Al2CuITe3 in Cm by r2SCAN+rVV10 => calculated bandgap energy 1.44 eV
C15 LaNi2 in Fd-3m by r2SCAN+rVV10 => ΔEf -0.26 eV/atom; vs experiment: LaNi2 (phase not stated): formation enthalpy -59.9 kJ/mol
calcium silicon nitride (CaSiN2) in Cc, gap: G0W0 by G₀W₀@r2SCAN => calculated G0W0 direct quasiparticle gap 6.03 eV
titanium monosulfide (TiS) in P-6m2 by r2SCAN+rVV10 => calculated density 4.51 g/cc, decomposition energy ΔEd (compound minus competing phases) -149 meV/atom, atomization energy per atom 5.69 eV/atom, electronic density of states at the Fermi level N(EF) 0.14 per eV per atom; vs experiment: TiS (P63/mmc): density 4.57 g/cm³ (x-ray)
CaFHg5Tl in P4/nmm by r2SCAN+rVV10 => maximum directional plasma frequency ωp,max 5.63 eV, ħω_p,max − ħω_p,min 4.71 eV
CaGaN in P4/nmm by r2SCAN+rVV10 => calculated bandgap energy 0.00 eV
BiCl6NaRb2 in Fm-3m by DFT-HSE06 => calculated bandgap energy 4.71 eV
PdSSe in P2_1 by r2SCAN+rVV10 => volume 20.6 Å^3/atom
BBiSc3 in Pm-3m by DFT-r2SCAN => calculated density 5.76 g/cc, decomposition energy ΔEd (compound minus competing phases) 15 meV/atom, atomization energy per atom 4.76 eV/atom, electronic density of states at the Fermi level N(EF) 0.56 per eV per atom
AsITe in P-3m1 by r2SCAN+rVV10 with independent particles and HSE06's gap, at long wavelengths => long-wavelength birefringence in the independent-particle approximation 0.471, long-wavelength refractive index (IPA) 3.97
K2Se3Zr in C2/m by r2SCAN with independent particles and HSE06's gap, at long wavelengths => long-wavelength birefringence in the independent-particle approximation 0.156, long-wavelength refractive index (IPA) 2.09
ClN3Sr in P2_1/m by r2SCAN+rVV10 => lowest Γ-point optical vibrational wavenumber 84 1/cm, highest zone-centre vibrational frequency including the LO shift 2229 1/cm
Ba2PtRb2 in R-3m by r2SCAN+rVV10, for the best-conducting or the mean polarisation => lowest plasmon energy for the most conductive or the average polarisation 2.77 eV
Be4CuV in P3m1 by DFT (LDA) => volume 9.0 Å^3/atom
Au2Lu in I4/mmm by DFT-PBEsol => electron-phonon-coupling-weighted log-average phonon energy 9.6 meV, λ × mean-squared phonon energy 22 meV²
La2O4Zn in I4/mmm by DFT-HSE06 => calculated bandgap energy 1.98 eV
ReTa2Tc in Fm-3m by phonons alone in r2SCAN, at 300 K => electron λ_mfp(300 K) 48.8 nm
sodium stannite (Na2SnO2) in P2_12_12_1 by r2SCAN+rVV10 with independent particles and HSE06's gap, at long wavelengths => long-wavelength birefringence in the independent-particle approximation 0.119, long-wavelength refractive index (IPA) 2.02
rutile zinc fluoride in P4_2/mnm by r2SCAN+rVV10 => calculated density 5.02 g/cc, decomposition energy ΔEd (compound minus competing phases) -2557 meV/atom, atomization energy per atom 3.77 eV/atom; vs experiment: density 4.9 g/cm³ (tetragonal), cohesive energy 244.8 kcal/mol (298 K, atomization enthalpy)
molybdenum monoboride (MoB) in I4_1/amd by DFT-r2SCAN => calculated density 8.58 g/cc, decomposition energy ΔEd (compound minus competing phases) -106 meV/atom, electronic density of states at the Fermi level N(EF) 0.32 per eV per atom; vs experiment: density 8.77 g/cm³ (α, tetragonal)
HfZrCu in I4mm by r2SCAN with the coupling to phonons => Sommerfeld constant γ from r2SCAN 4.84 mJ/(mol K²)
CeRu3Si2 in P6/mmm by DFT-r2SCAN => calculated density 8.50 g/cc, decomposition energy ΔEd (compound minus competing phases) 94 meV/atom, atomization energy per atom 6.06 eV/atom, electronic density of states at the Fermi level N(EF) 0.73 per eV per atom
cadmium diarsenide (CdAs2) in I4_122 by r2SCAN+rVV10 => static εr 17.7; vs experiment: static permittivity 17 (in the basal plane, 295 K, far-infrared reflectivity)
Ni2Sr in P4/nmm by DFT-PBE => volume 20.9 Å^3/atom
CuPt2Zn in Fm-3m by DFT-PBEsol => square-wire resistivity ρ (w = 8 nm, T = 300 K, SOC included) 28.8 μΩ·cm
As3Pd in Im-3 by r2SCAN+rVV10 => volume 20.3 Å^3/atom
Li2MgSi in F-43m by DFT-r2SCAN => volume 16.1 Å^3/atom
Au2Zr in I4/mmm by DFT-PBEsol => calculated density 14.71 g/cc, electronic density of states at the Fermi level N(EF) 0.56 per eV per atom
rock salt lead telluride in Fm-3m by r2SCAN+rVV10 => volume 34.3 Å^3/atom; vs experiment: volume 33.73 Å³/atom (diffraction)
trirutile LiO6TaW by DFT-r2SCAN => net magnetization 0.00 μB/atom
ordered Cd0.2Zn0.8Se in I-4m2 by DFT-r2SCAN => calculated density 5.35 g/cc, decomposition energy ΔEd (compound minus competing phases) 9 meV/atom, atomization energy per atom 2.78 eV/atom
LiNi in P-6m2 by DFT-r2SCAN => minimum eigenvalue of the electron-phonon resistivity tensor ρe-ph at room temperature 4.18 μΩ·cm, resistivity anisotropy ρ_max/ρ_min 5.18, phonon-limited resistivity at 77 K from the Ziman formula (r2SCAN) 0.68 μΩ·cm, r2SCAN phonon-limited TCR at room temperature 0.38 % per K, electron transport lifetime τtr at room temperature (Drude model, r2SCAN) 28.3 fs, plasma energy ħω_p (r2SCAN) 5.50 eV